DFT results

Within vdW-DF2, a 2D slab of ZrSSe is found to have an electron affinity of 5.45 eV.
orthorhombic MnHfO2Br2 (space group Pmm2) (+3.6% [010] uniaxial strain) was studied in rev-vdW-DF2, where its largest Mn–ligand distance in the first coordination shell equals 2.512 angstrom and its mean transverse normal strain equals -1.043 %.
Within GGA-PBEsol, SrPtSb (space group P-6m2) is found to have a mean atomic volume of 26.1 A^3/atom.
Within GGA-PBEsol, orthorhombic TaIrO4 (space group Pmn21) is found to have a calculated energy gap of 0.00 eV.
Co (space group Fm-3m) was studied in GGA-PBE, where its net magnetic moment μ equals 1.67 μ_B/atom. Experimentally, it has a saturation moment per atom of 1.7 μB (fcc, bulk phase value).
orthorhombic Mn3IrGe (space group P212121) was studied in GGA-PBE, where its mean atomic volume equals 14.1 A^3/atom.
spinel magnesium indium sulfide was studied in GGA-PBEsol, where its lowest optical phonon frequency at Γ (imaginary shown as negative) equals 47.36 1/cm.
β-HgS (space group F-43m) was studied in Stillinger-Weber (force field), where its Hill shear modulus equals 24.21 GPa, its Hill-averaged Young's modulus equals 64.98 GPa, its C11 equals 92.77 GPa, its C12 equals 56.50 GPa, its C44 equals 29.37 GPa and its Poisson's ratio (Hill) equals 0.342. In the lab, it shows a C11 of 81.3 GPa (β, 300 K), a C12 of 62.2 GPa (β, 300 K) and a C44 of 26.4 GPa (β, 300 K).
trigonal Sn4CuAu3 (space group P-3m1) ((0001)-plane biaxial strain: -1%) was studied in GGA-PBE, where its N(E_F) equals 0.348 states/eV per atom, its energy difference ΔE with respect to the unstrained lattice equals 2.212 meV per atom and its ⟨σ_∥⟩ (tension positive) equals -1.422 GPa.
Within GGA-PBE, Mn3TeO6 (space group R-3) (+1% biaxial strain in the (0001) plane) (remark: not the ground state) is found to have a lattice parameter along the a axis of 9.028 angstrom, a c lattice constant of 10.73 angstrom, a density of 5.109 g/cc, a mean NN distance of 2.012 angstrom, a shortest O–neighbor distance in the first coordination shell of 1.973 angstrom and a largest O–ligand distance in the first coordination shell of 2.269 angstrom. Measurements on unstrained Mn3TeO6 (Mg3TeO6 type, R-3) find a density of 5.19 g/cm³ (pycnometry). Measurements on unstrained Mn3TeO6 (trigonal corundum-related, Mg3TeO6 type, R-3) find a = 8.868, c = 10.673 Å (300 K, powder diffraction).
Within GW (G₀W₀@PBE), ferruccite (NaBF4) (space group Cmcm) is found to have a calculated smallest valence-to-conduction band gap at the same k-point of 12.76 eV.
Within MEAM (force field), trigonal MnCo2 (space group P-3m1) (+1% [1-100] uniaxial strain) is found to have an energy difference ΔE with respect to the unstrained lattice of 0.689 meV per atom and a uniaxial normal stress (compression negative) of 1.940 GPa.
Within GGA-PBE, monoclinic Ga3Al3N5As (space group Cm) is found to have a mean atomic volume of 12.8 A^3/atom.
Within LDA, a 2D slab of In4TeSeS2 (remark: doubtful) is found to have an E_vac − E_VBM of 5.69 eV.
Within r²SCAN, trigonal ZrTa5C6 (space group P-3m1) (+2% [11-20] uniaxial strain) is found to have a mean transverse normal strain of -0.458 %.
tetragonal AgCuIn2Se2S2 (space group P-4) (+1.6% biaxial strain in (100), no Poisson relaxation) was studied in PET-MAD-S 1.6 (machine-learned potential), where its energy difference ΔE with respect to the unstrained lattice equals 4.652 meV per atom and its ⟨σ_∥⟩ (tension positive) equals 1.826 GPa.
Within GGA-PBEsol, monoclinic GeSiO4 (space group P21) (+1.5% [100] uniaxial strain) is found to have a mean atomic volume of 15.0 A^3/atom.
monoclinic Y2Bi2Se3Te3 (space group Cm) ((100)-plane biaxial strain: -3%) was studied in r2SCAN+D3(BJ), where its directional harmonic mean hole mass ⟨1/m_h*⟩⁻¹ equals 0.544 m₀, its energy difference ΔE with respect to the unstrained lattice equals 15.94 meV per atom and its ⟨σ_∥⟩ (tension positive) equals -2.781 GPa.
Within GGA-PBEsol, RuGa3 (space group P42/mnm) is found to have a mean atomic volume of 17.4 A^3/atom. In the lab, it shows a volume of 17.56 Å³/atom (diffraction).
Within MEAM (force field), cubic Co3Mn (space group Pm-3m) ((001)-plane biaxial strain: +0.5%) is found to have an energy difference ΔE with respect to the unstrained lattice of 0.397 meV per atom and a ⟨σ_∥⟩ (tension positive) of 1.129 GPa.
Within PBE+D3(BJ), monoclinic VPtSe4 (space group C2/m) ((100)-plane biaxial strain: -0.8%) is found to have a mean atomic volume of 19.8 A^3/atom.
monoclinic Sc8P3I3 (space group C2/m) (-0.5% [001] uniaxial strain) was studied in GGA-PBE, where its lattice parameter along the a axis equals 25.68 angstrom, its length of lattice vector b equals 3.751 angstrom, its c lattice constant equals 7.037 angstrom, its density equals 4.164 g/cc, its mean NN distance equals 2.696 angstrom and its shortest Sc–neighbor distance in the first coordination shell equals 2.583 angstrom.
Within PET-OMat-S (machine-learned potential), trigonal AgCoNiAl3 (space group P3m1) is found to have a mean atomic volume of 13.4 A^3/atom.
A 2D slab of SnCuO2 (uniaxial ε = +1.6% along the shortest lattice translation) was studied in MS2 (remark: doubtful), where its DOS within ~0.2 eV of E_F equals 0.216 states/eV per atom.
SiSe2 (space group I-42d) was studied in PET-OMat-S+D3(BJ) (machine-learned potential) (remark: without LO-TO splitting), where its highest phonon wavenumber at q = 0 (without LO–TO splitting) equals 440 1/cm. In the lab, SiSe2 (bulk chain structure of edge-sharing tetrahedra, Ibam) shows a highest zone-centre phonon of 515 cm⁻¹ (Raman).
cubic LaZn (space group Pm-3m) was studied in GGA-PBEsol, where its bulk modulus equals 53 GPa.
monoclinic LiAgF4 (space group P21/c) (+1.5% [100] uniaxial strain) was studied in GGA-PBEsol (remark: doubtful), where its directional harmonic mean hole mass ⟨1/m_h*⟩⁻¹ equals 4.473 m₀.
rhombohedral Cs2NaCoF6 (space group R-3m) (+1% biaxial strain in (0001), no Poisson relaxation) was studied in GGA-PBEsol, where its mean NN distance equals 2.207 angstrom, its shortest F–neighbor distance in the first coordination shell equals 1.930 angstrom and its largest F–ligand distance in the first coordination shell equals 1.940 angstrom.
B2 PdMn (space group Pm-3m) ((110)-plane biaxial strain: -1.5%) was studied in SevenNet-0 (machine-learned potential), where its mean atomic volume equals 15.1 A^3/atom. As measured, unstrained PdMn (Pm-3m) has a volume of 15.63 Å³/atom (diffraction).
Within r²SCAN, Li2AuSb (space group F-43m) (+0.8% uniaxial strain along [111]) is found to have a mean atomic volume of 17.6 A^3/atom. Experiment gives unstrained Li2AuSb (F-43m) a volume of 16.71 Å³/atom (diffraction).
rhombohedral Mn2Ni4InGa (space group R-3m) (-2.4% [1-100] uniaxial strain) was studied in GGA-PBEsol, where its DOS within ~0.2 eV of E_F equals 0.654 states/eV per atom, its spin polarization near E_F equals -28.56 %, its maximum atom-resolved spin moment equals 3.347 μB, its energy difference ΔE with respect to the unstrained lattice equals 2.893 meV per atom and its uniaxial normal stress (compression negative) equals -2.911 GPa.
tetragonal LaAgTi2O6 (space group P4/mmm) was studied in SCAN (remark: doubtful: it includes the strain energy of another functional's geometry), where its formation enthalpy equals -3.09 eV per atom.